Computed values

| Formula | Symmetry | Case | expt. | Method | Computed band gap [eV] |
|---|---|---|---|---|---|
| AgAlCl4 | C2/m | sheet, 2 layers | - | HSE06@PBE | 4.65 |
| (010)-oriented PbSnSTe surface | #8 | slab thickness = 4.4 Å | - | DFT (r2SCAN) | 1.50 |
| β-PbO | #57 | sheet, 3 monolayers | bulk PbO (Pbcm): band gap 2.7 eV (at an unstated temperature) | PBE+D3(BJ) | 2.21 |
| (100)-oriented Ga2InN3 surface | #36 | slab thickness = 5.0 Å | - | DFT-PBE | 1.08 |
| (101)-oriented GaNaTe2 surface | #140 | slab thickness = 15.5 Å | - | DFT-PBEsol | 0.67 |
| delta-WN | P-6m2 | (11-20) surface, 9.9 Å film | - | DFT (r2SCAN) | 0.00 |
| InN | - | (110) film, about 11 Å thick | - | HSE06@PBE | 0.88 |
| ZrAl2K2O6 | #166 | - | - | DFT-PBE | 2.80 |
| (010)-oriented BaNCSCl surface | #11 | slab thickness = 4.6 Å | - | DFT-PBE | 4.21 |
| SnSSe | #156 | sheet, 5 monolayers | SnSSe (alloy, P-3m1): band gap 1.59 eV (nanostructure, diffuse reflectance) | HSE03 | 1.13 |
| (010)-oriented ordered Ta0.5Nb0.5P surface | #7 | slab thickness = 9.4 Å | - | DFT-PBE | 0.00 |
| (100)-oriented ordered MgSn0.5Si0.5N2 surface | #82 | slab thickness = 4.7 Å | - | PW91 | 0.73 |